With LDA, we obtain for I₂Se₂Zr (C2/m) (+2% biaxial strain in the (001) plane) an atomic volume of 32 A^3/atom.
With r²SCAN, we obtain for C₄Mo₂TaW (Pmm2) an atomic volume of 11 A^3/atom.
With LDA, we obtain for MoSSe₃Ti (P3m1) (+1.6% biaxial strain in the (0001) plane) an atomic volume of 20 A^3/atom.
With PBEsol, we obtain for Cu₅IrTi₂ (C222) an atomic volume of 13 A^3/atom.
With OFR2, we obtain for Au₅Sn (R32) an atomic volume of 18 A^3/atom. Experiment gives it a volume of 17.88 Å³/atom (diffraction).
With PET-OMat-S (machine-learned potential), we obtain for FeIr₂Mo (I4̄m2) an atomic volume of 14 A^3/atom.
Calculations on Cu₂MgSe₃SnTe (Cm) with SevenNet-l3i5 (machine-learned potential) yield an atomic volume of 26 A^3/atom.
With r²SCAN+D3(BJ), we obtain for Se₈SnZr₃ (R3̄m) an atomic volume of 26 A^3/atom.
With AM05, we obtain for HfMoPtTi (I4/mmm) an atomic volume of 16 A^3/atom.
With PBEsol, we obtain for Sn3Pb3Si2 (P3m1) an atomic volume of 33 A^3/atom.
With r²SCAN, we obtain for Rb2ZnCl4 (I4/mmm) an atomic volume of 28 A^3/atom. Experiment gives Rb2ZnCl4 (Pnma) a volume of 29.95 Å³/atom (diffraction).
Calculations on AlIn₃P₃Sb (Cm) with r²SCAN yield an atomic volume of 26 A^3/atom.
With PBEsol, we obtain for GeIn₂Ni₃ (P6/mmm) an atomic volume of 16 A^3/atom.
Calculations on NbAs (niobium arsenide) (I4₁md) (-1% biaxial strain in the (110) plane) with LDA yield an atomic volume of 17 A^3/atom. In the lab, unstrained NbAs (I41md) shows a volume of 17.39 Å³/atom (diffraction).
With PBEsol+D3(BJ), we obtain for In₂SeTe (P1) (remark: doubtful: it relaxed to a cell whose proportions differ from the given one's by over 8%) an atomic volume of 27 A^3/atom.
Calculations on Ag₂BaS₄Sn (I222) with optB88-vdW yield an atomic volume of 26 A^3/atom. Experiment gives it a volume of 24.78 Å³/atom (diffraction).